{"formula": "Se4TaW", "sg": "P-6m2", "xc": "PBE+D3(BJ)", "lattice parameter a [Å]": 3.353, "lattice parameter c [Å]": 12.70}
{"formula": "GaIn3S4", "sg": "P3m1", "xc": "LDA", "calculated maximum gap around the Fermi energy [eV]": 0.592, "calculated highest occupied to lowest unoccupied eigenvalue gap [eV]": 0.592}
{"formula": "MgSnGe2O4", "case": "sheet", "xc": "PBEsol", "remark": "doubtful", "conduction band minimum below the vacuum level [eV]": 2.9}
{"formula": "CuGa2N4Si", "sg": "P-6m2", "case": "neutral N monovacancy (next to 3 Cu), 32-atom supercell, referenced to the pure elements", "xc": "PBEsol", "E_form [eV]": -0.2}
{"formula": "Al2CS", "sg": "R-3m", "case": "(11-20) surface, 8.0 Å film", "xc": "PBE", "calculated energy band gap [eV]": 0.0}
{"formula": "CNa4O6Zr(100) surface", "sg": "C2", "case": "thickness t = 4.7 Å", "xc": "HSE06@PBE", "VBM depth below vacuum [eV]": 5.4}
{"formula": "rhombohedral GeSe", "case": "isolated sheet, 2-layer", "xc": "rev-vdW-DF2", "cleaving energy [J/m^2]": 0.7}
{"formula": "6R-CaSi2", "sg": "R-3m", "case": "Sc substituting for Ca, 12.5% Sc", "xc": "PBEsol", "density of states within about 0.4 eV of the Fermi energy [states/eV per atom]": 0.251}
{"formula": "AgLiMg2(110) surface", "sg": "Fm-3m", "case": "thickness t = 9.4 Å", "xc": "PBE", "mean nearest-neighbour distance [Å]": 2.841, "vertical distance between the film's topmost and bottommost nuclei [Å]": 7.420, "minimum atomic pair distance r_min [Å]": 2.782}
{"formula": "Al2InN4Y", "sg": "Cmmm", "xc": "PBE", "largest normal-mode wavenumber at the simulation cell's Brillouin-zone center [cm⁻¹]": 694.0}
{"formula": "AlInO3(11-20) surface", "sg": "R3c", "case": "thickness t = 10.3 Å", "xc": "HSE06", "calculated direct band gap [eV]": 3.389}
{"formula": "Al4BiSb3", "sg": "P-4m2", "xc": "mBJ", "calculated energy band gap [eV]": 1.4}
{"formula": "Au2Ge5K6Si3", "sg": "Pm", "xc": "PET-MAD-S 1.6 (machine-learned potential)", "Hill shear modulus [GPa]": 11.97, "E_VRH [GPa]": 30.48, "largest normal-mode wavenumber at the simulation cell's Brillouin-zone center [cm⁻¹]": 379.6, "formation energy referenced to the Pmmn phases of K3AuGe4 and K3AuSi4 [meV/atom]": 6.779, "VRH Poisson's ratio": 0.273, "polycrystalline longitudinal sound velocity [km/s]": 3.204}
{"formula": "rucklidgeite (PbBi2Te4)", "sg": "R-3m", "case": "neutral Bi vacancy, 28-atom cell, from the pure elements", "xc": "vdW-DF-C09", "remark": "doubtful: it includes the strain energy of another functional's geometry", "E_form [eV]": 2.6}
{"formula": "LuRbSe2", "sg": "R-3m", "case": "neutral Lu monovacancy, 28-atom supercell, referenced to the pure elements", "xc": "PBE+D3(BJ)", "remark": "doubtful: it includes the strain energy of another functional's geometry", "E_form [eV]": 8.3}
{"formula": "C11b NbSi2", "sg": "I4/mmm", "case": "(100) surface, 6.6 Å film", "xc": "r2SCAN", "density of states within about 0.2 eV of the Fermi energy [states/eV per atom]": 0.450}
{"formula": "CsLaSi4", "sg": "C2221", "case": "substitutional K impurity at the Cs site, 25% K doping", "xc": "PBEsol", "density of states within about 0.4 eV of the Fermi energy [states/eV per atom]": 0.306}
{"formula": "BInP2", "sg": "R3m", "xc": "PBE", "density of states within about 0.4 eV of the Fermi energy [states/eV per atom]": 0.094}
{"formula": "LiHgP", "sg": "R3m", "case": "neutral Li vacancy, under +3% of biaxial strain in the (111) plane, 24-atom cell, from the pure elements", "xc": "PBEsol+D3(BJ)", "remark": "doubtful: it includes the strain energy of another functional's geometry", "E_form [eV]": 2.0}
{"formula": "ZnAs", "sg": "Pbca", "case": "(010) surface, 3.7 Å film", "xc": "HSE06@PBE", "calculated energy band gap [eV]": 1.7, "measured": "bulk ZnAs (Pbca): band gap = 0.9 eV (diffuse reflectance)"}
{"formula": "Y2ScAlO6", "sg": "R3", "xc": "PBEsol", "electron band mass [m₀]": 1.09}
{"formula": "Sb2SSeTe", "sg": "R3m", "case": "sheet, 3 layers", "xc": "HSE06@PBE", "remark": "doubtful", "VBM depth below vacuum [eV]": 4.9}
{"formula": "MoTa2W(010) surface", "sg": "Immm", "case": "thickness t = 4.6 Å", "xc": "EAM (force field)", "specific surface energy [J/m^2]": 2.2}
{"formula": "AgS3Ta", "sg": "Cmcm", "xc": "r2SCAN", "density of states within about 0.4 eV of the Fermi energy [states/eV per atom]": 0.041}